As measured, Pt1 Te2 (P-3m1) has a formation enthalpy of -81 kJ/mol (powder, 298.15 K, calorimetry). According to r2SCAN+D3(BJ), Pt1 Te2 [#205] has a formation energy of -0.3 eV/atom. According to PBEsol, Ga12 Zr1 [#225] has a formation energy of 0.3 eV/atom. At the rev-vdW-DF2 level, Pb2CdBr6 [P-31m] shows a formation energy of -1.1 eV/atom. At the PET-OMat-S (machine-learned potential) level, Co2 Nb1 Ru2 Ti1 [#44] shows a formation energy of -0.2 eV/atom. According to r2SCAN, MnRh2Se4 [C2/m] has a formation energy of -0.6 eV/atom. At the PBEsol level, Zr2BiAs [R-3m] shows a formation energy of -0.8 eV/atom. According to r2SCAN+rVV10, C1 O2 [#136] (remark: doubtful: it includes the strain energy of another functional's geometry) has a formation energy of -1.3 eV/atom. At the r2SCAN level, Bi1 Cr1 S2 [#12] shows a formation energy of -0.8 eV/atom. At the AM05 level, Ni4 S4 Ti1 [#121] shows a formation energy of -0.6 eV/atom. At the r2SCAN level, Ga1 Mg1 Pd4 Zn2 [#65] shows a formation energy of -0.6 eV/atom. At the r2SCAN-L level, ThSi2-type YSi2 (remark: doubtful: it includes the strain energy of another functional's geometry) shows a formation energy of -0.5 eV/atom. According to HSE06, Hf1 N2 Zr2 [#71] has a formation energy of -1.5 eV/atom.